Simulation summary

Q: What does DFT (r2SCAN) give for Ir1 Rh5 S8 in I-4m2?
A: The lattice constant a is 6.929 Å and the lattice constant c is 9.799 Å.

Q: What does DFT (r2SCAN) give for C_N (site 2 of 4) in As1 Ga5 N4 in R3m (1 out of 16)?
A: The lattice constant a is 3.308 Å, the lattice constant c is 42.00 Å, the mean distance from the doped site to its 4 nearest neighbours is 1.959 Å and the change in volume per atom is 0.044 %.

Task: estimate the DFT (r2SCAN) result for Si_P in In2 Mg1 P2 in P63/mmc (1 out of 16).
Answer: lattice constant a 3.949 Å, lattice constant c 16.98 Å, mean distance from the doped site to its 6 nearest neighbours 2.688 Å and change in volume per atom 0.460 %

Q: What does DFT (r2SCAN) give for Ge_As (site 3 of 5) in Al2 As5 B2 In1 in R3m (1 out of 15)?
A: The lattice constant a is 3.798 Å, the lattice constant c is 48.46 Å, the mean distance from the doped site to its nearest neighbour is 2.045 Å and the change in volume per atom is -0.307 %.

Q: What does DFT-PBEsol give for C2 Eu1 in I4/mmm?
A: The lattice constant a is 3.808 Å, the lattice constant c is 6.411 Å, the density is 6.286 g/cm³, the mean distance to the nearest neighbour is 1.708 Å and the shortest distance between two atoms is 1.278 Å.

Task: estimate the DFT (r2SCAN) result for Zn_Pd (next to 2 Pd, 6 Ru and 4 Ta) in Pd3 Ru3 Ta2 in Pmmm (1 out of 12).
Answer: lattice constant a 3.912 Å, lattice constant b 4.013 Å, lattice constant c 7.513 Å, mean distance from the doped site to its 12 nearest neighbours 2.749 Å and change in volume per atom -0.156 %

Q: What does DFT (r2SCAN) give for Sn substituting for Al in Hf3Rh2CuGaAl2 in Cm (1 in 6)?
A: The lattice constant a is 7.207 Å, the lattice constant b is 12.44 Å, the lattice constant c is 3.352 Å, the mean distance from the doped site to its 4 nearest neighbours is 2.674 Å and the change in volume per atom is 1.382 %.

Q: What does DFT (r2SCAN) give for Cl_O in Ge2 La2 O1 Y2 in I4/mmm (1 out of 5)?
A: The lattice constant a is 4.642 Å, the lattice constant c is 16.30 Å, the mean distance from the doped site to its 4 nearest neighbours is 2.502 Å and the change in volume per atom is 2.689 %.

Task: estimate the DFT (r2SCAN) result for a vanadium-for-nickel substitution in L10 NiFe (6.25% V doping) (remark: doubtful).
Answer: lattice constant a 2.523 Å, lattice constant c 3.536 Å, mean distance from the doped site to its 12 nearest neighbours 2.553 Å and change in volume per atom 0.929 %

Q: What does DFT (r2SCAN) give for Al_Ge (next to 4 Ge and 4 Zr) in Au1 Ge2 Zr1 in P4/nmm (1 out of 16)?
A: The lattice constant a is 3.911 Å, the lattice constant c is 9.474 Å, the mean distance from the doped site to its 8 nearest neighbours is 2.849 Å and the change in volume per atom is -0.084 %.

Task: estimate the DFT-PBEsol result for F1 S1 Sm1 in P4/nmm.
Answer: lattice constant a 3.853 Å, lattice constant c 6.832 Å, density 6.593 g/cm³, mean distance to the nearest neighbour 2.596 Å and shortest distance between two atoms 2.470 Å
Experiment gives it a = 3.87, c = 6.88 Å (PbFCl type, X-ray powder diffraction) and a density of 6.49 g/cm³ (tetragonal PbFCl type, X-ray density).

Task: estimate the DFT (r2SCAN) result for GaAlP2 in R-3m.
Answer: lattice constant a 3.852 Å, lattice constant c 38.79 Å, density 3.171 g/cm³, mean distance to the nearest neighbour 2.300 Å and shortest distance between two atoms 2.215 Å

Q: What does DFT (r2SCAN) give for Sn_Hf (4-fold site) in Ge2 Hf3 in P4/mbm (1 out of 18)?
A: The lattice constant a is 7.131 Å, the lattice constant c is 3.688 Å, the mean distance from the doped site to its 4 nearest neighbours is 2.878 Å and the change in volume per atom is 0.083 %.

Q: What does DFT (r2SCAN) give for Co5 Ru7 in P3m1 (remark: not the ground state)?
A: The lattice constant a is 2.652 Å and the lattice constant c is 24.73 Å.

Task: estimate the DFT-PBEsol result for Al3 Co3 Ti1 W1 in P-4m2.
Answer: lattice constant a 3.733 Å and lattice constant c 7.384 Å

Task: estimate the DFT (r2SCAN) result for Ca substituting for K in K2Li2ThS4 in C2/m (1 in 8).
Answer: lattice constant a 14.92 Å, lattice constant b 4.089 Å, lattice constant c 7.508 Å, mean distance from the doped site to its 10 nearest neighbours 3.281 Å and change in volume per atom -3.017 %

Q: What does DFT (r2SCAN) give for Cu_Mn in tetragonal MnN (1 out of 16)?
A: The lattice constant a is 2.973 Å, the lattice constant c is 4.145 Å, the mean distance from the doped site to its 6 nearest neighbours is 2.172 Å and the change in volume per atom is -0.485 %.

Q: What does DFT (r2SCAN) give for P_Se in ordered Hg0.5Zn0.5Se0.25Te0.75 in R3m (1 out of 4)?
A: The lattice constant a is 4.356 Å, the lattice constant c is 43.79 Å, the mean distance from the doped site to its 4 nearest neighbours is 2.364 Å and the change in volume per atom is -1.438 %.

Q: What does DFT (r2SCAN) give for N1 Sc1 Zr4 in P-1?
A: The lattice constant a is 5.622 Å, the lattice constant b is 6.191 Å and the lattice constant c is 7.747 Å.

Task: estimate the DFT-PBEsol result for Si_Al (14-fold site) in Al3 Co4 Ti2 in P-3m1 (1 out of 12).
Answer: lattice constant a 4.073 Å, lattice constant c 7.687 Å, mean distance from the doped site to its 14 nearest neighbours 2.717 Å and change in volume per atom -0.380 %

Task: estimate the DFT (r2SCAN) result for Fe6 Ge4 Zr1 in R-3m (remark: not the ground state).
Answer: lattice constant a 5.086 Å, lattice constant c 20.29 Å, density 7.854 g/cm³, mean distance to the nearest neighbour 2.518 Å and shortest distance between two atoms 2.490 Å
Experiment gives it a = 5.076, c = 20.086 Å (powder X-ray diffraction).

Q: What does HSE06+D3 give for Al1 In1 S3 in C2/m?
A: The lattice constant a is 12.83 Å, the lattice constant b is 3.677 Å, the lattice constant c is 10.04 Å, the density is 3.343 g/cm³, the mean distance to the nearest neighbour is 2.308 Å and the β of the conventional cell is 93.76 °.

Task: estimate the DFT (r2SCAN) result for Pt_Ni in eta-Ti4Ni2O (1 out of 8).
Answer: lattice constant a 11.32 Å, mean distance from the doped site to its 12 nearest neighbours 2.746 Å and change in volume per atom 1.084 %

Task: estimate the DFT (r2SCAN) result for Sn_Al in ordered In0.5Al0.5P0.5As0.5 in I212121 (1 out of 8).
Answer: lattice constant a 5.842 Å, lattice constant b 5.843 Å, lattice constant c 11.54 Å, mean distance from the doped site to its 4 nearest neighbours 2.609 Å and change in volume per atom 1.991 %